BaCr2S4 in #59
functional: r²SCAN and HSE06
εs: 10.9

LaH3 in Fm-3m, holes
functional: HSE06 + spin-orbit coupling
(S²σ/τ)_max at T = 900 K subject to abs(S) ≥ 100 μV/K: 10 ×10¹⁰ W/(m K² s)

copper(III) fluoride in #182, at T = 600 K
functional: r2SCAN
κL: 7.0 W m⁻¹ K⁻¹
isotopically pure lattice thermal conductivity: 7.1 W m⁻¹ K⁻¹
polycrystalline lattice thermal conductivity (100 nm grain size): 5.5 W m⁻¹ K⁻¹
thermal diffusivity α (lattice only): 1.9 mm²/s
constant-volume volumetric heat capacity ρc_v: 3.75 MJ/(m³ K)
heat-capacity-weighted relative anharmonic linewidth (% of phonon frequency): 2.5

SrCuAs in P63/mmc, holes
functional: HSE06 + spin-orbit coupling
thermopower at 600 K for a doping level of 1e+18 cm⁻³: 365 uV/K
thermopower at 600 K for a doping level of 1e+19 cm⁻³: 252 uV/K
thermopower at 600 K for a doping level of 1e+20 cm⁻³: 116 uV/K

DyAuGe in #186
functional: r²SCAN + spin-orbit coupling
remark: The undoped crystal's own electrons and holes change the coefficient by 10 μV/K or more up to 10²⁰ per cm³ at 300 K, up to 10²⁰ at 600 K and up to 10²⁰ at 900 K, and the second set's often at heavier doping and lower temperature too. Those values, of which some even have their sign reversed, hang on the overlap, and on giving electrons and holes the same relaxation time. r2SCAN can close a real gap. In the DFT code and without spin-orbit coupling, HSE06 gives these bands no gap
undoped a-axis Seebeck coefficient at room temperature: -31 uV/K
undoped a-axis Seebeck coefficient at 600 K: -22 uV/K
undoped a-axis Seebeck coefficient at 900 K: -11 uV/K
intrinsic Seebeck coefficient along the c axis at room temperature: -45 uV/K
intrinsic Seebeck coefficient along the c axis at 600 K: -51 uV/K
intrinsic Seebeck coefficient along the c axis at 900 K: -41 uV/K

ordered Ge0.25Si0.75 in #115, holes
functional: PBEsol on HSE06 bands + spin-orbit coupling
total density-of-states effective mass at room temperature: 0.48 mₑ
effective density of states (300 K): 0.83 ×10¹⁹ per cm³
model-predicted Seebeck coefficient α at a doping level of 1e18 cm⁻³ and T = 300 K: 360 uV/K
modelled peak thermoelectric power factor at room temperature: 47 μW/(cm K²)
ε∞: 12.2
static dielectric constant: 12.2

RbGaSbH in #156, at T = 300 K
functional: r²SCAN+rVV10
wavenumber below which modes carry 50% of the heat in a polycrystal with 100 nm grains: 55 1/cm
wavenumber below which modes carry 90% of the heat in a polycrystal with 100 nm grains: 95 1/cm

Fe6Si2B in #189
functional: PBEsol
EPC constant λ for minority-spin electrons: 0.68
λtr (minority spin): 0.67

Ba2ZnSnS5 in #36, at T = 600 K
functional: r²SCAN+rVV10
κL ∥ a (within one 100 nm grain): 1.1 W m⁻¹ K⁻¹
b-axis κph within one 100 nm crystallite: 0.49 W m⁻¹ K⁻¹
intragranular κ_lat along the c axis (grain size 100 nm): 0.60 W m⁻¹ K⁻¹

tellurium dioxide in #2
functional: r²SCAN+rVV10
E_f: -1.09 eV/atom
experimental value: TeO2 (P43212): formation enthalpy = -322.7 kJ/mol (298.15 K)

CdBeO2 in I-42d
functional: r2SCAN
remark: signs depend on the cell's orientation
piezoelectric tensor component e14: 0.63 C m⁻²
piezoelectric tensor component e36: 1.39 C m⁻²

ordered CuInSe0.5S1.5 in #5
functional: r²SCAN + spin-orbit coupling
remark: The undoped crystal's own electrons and holes change the coefficient by 10 μV/K or more up to 10¹⁹ per cm³ at 600 K and up to 10²⁰ at 900 K, and the second set's often at heavier doping and lower temperature too. Those values, of which some even have their sign reversed, hang on the gap, and on giving electrons and holes the same relaxation time. r2SCAN usually makes a gap too narrow. HSE06 gives these bands a gap of 1.09 eV
intrinsic Seebeck coefficient along the least conductive principal axis at room temperature: -424 uV/K
intrinsic Seebeck coefficient along the least conductive principal axis at 600 K: -189 uV/K
intrinsic Seebeck coefficient along the least conductive principal axis at 900 K: -123 uV/K

Ba5Y8Mn4O21 in #87, at T = 600 K
functional: r²SCAN+U
lattice thermal conductivity along the a axis: 1.6 W m⁻¹ K⁻¹
b-axis lattice thermal conductivity: 1.6 W m⁻¹ K⁻¹
LTC along the c-axis: 2.0 W m⁻¹ K⁻¹

NiPd2Zn3 in #123
functional: r2SCAN
maximum phonon energy: 30 meV

SrY2O4 in Pnma
functional: r2SCAN
average on-site IFC (Sr): 115 N/m
average on-site IFC (Y): 245 N/m
average on-site IFC (O): 142 N/m

CuAsP in #14
functional: r2SCAN
εs: 16.5

Rb2NaAlAs2 in Ibam
functional: r²SCAN+rVV10
root-mean-square displacement of aluminum atoms along a at 298 K: 0.104 angstrom
square root of the b-axis mean-square displacement of Al at 298 K: 0.109 angstrom
root-mean-square displacement of aluminum along the c axis at 298 K: 0.099 angstrom
root-mean-square displacement of arsenic atoms along a at 298 K: 0.108 angstrom
square root of the b-axis mean-square displacement of As at 298 K: 0.118 angstrom
root-mean-square displacement of arsenic along the c axis at 298 K: 0.100 angstrom

Sr2Ag(BO3)2 in #12, at T = 600 K
functional: r2SCAN
median free path of the heat carriers: 3.9 nm
median group velocity vg of the heat carriers: 2.4 km s⁻¹
median phonon scattering time for heat-carrying modes: 1.5 ps

clinopyroxene zinc metasilicate in #15, at T = 600 K
functional: r2SCAN
wavenumber below which vibrational modes carry 50% of the heat current: 111 1/cm
wavenumber below which vibrational modes carry 90% of the heat current: 728 1/cm

Y4TiO4Se4 in #12, holes
functional: r²SCAN + spin-orbit coupling
remark: The undoped crystal's own electrons and holes change the coefficient by 10 μV/K or more up to 10¹⁸ per cm³ at 600 K and up to 10²⁰ at 900 K, and the second set's often at heavier doping and lower temperature too. Those values, of which some even have their sign reversed, hang on the gap, and on giving electrons and holes the same relaxation time. r2SCAN usually makes a gap too narrow. HSE06 gives these bands a gap of 1.18 eV
peak thermoelectric power factor per relaxation time at room temperature: 19 ×10¹⁰ W/(m K² s)
peak thermoelectric power factor per relaxation time at 600 K: 38 ×10¹⁰ W/(m K² s)
peak thermoelectric power factor per relaxation time at 900 K: 46 ×10¹⁰ W/(m K² s)

Pt2GaCrO8 in #65, at T = 600 K
functional: r2SCAN
3rd-order/2nd-order force ratio in percent for thermal displacements with classical statistics: 16
four-phonon percentage of the total scattering rate of heat-carrying phonons: 9
percentage of lattice thermal conductivity from wave-like tunnelling: 3

LaAlSi2 in P-3m1
functional: r2SCAN
ρa(300 K): 20 μΩ-cm
c-axis resistivity at room temperature: 180 μΩ-cm

CaLaCoNbO6 in #7
functional: r²SCAN+U
average frequency weighted by the Ca partial VDOS: 196 1/cm
average frequency weighted by the La partial VDOS: 127 1/cm
average frequency weighted by the Co partial VDOS: 206 1/cm
average frequency weighted by the Nb partial VDOS: 255 1/cm
average frequency weighted by the O partial VDOS: 397 1/cm

BiPtScO6 in #102
functional: r2SCAN
average on-site IFC (Bi): 394 N/m
average on-site IFC (Pt): 655 N/m
average on-site IFC (Sc): 227 N/m
average on-site IFC (O): 216 N/m